{"compound": "tetragonal AlZr2SiSe2", "space_group": "P-4m2, no. 115", "method": "r2SCAN", "formation enthalpy [eV atom⁻¹]": -1.12}
{"compound": "cubic CaB6", "space_group": "Pm-3m, no. 221", "method": "r2SCAN+rVV10", "volume per atom [Å³ per atom]": 10.1, "experimental value": "volume 10.17 Å³/atom (diffraction)"}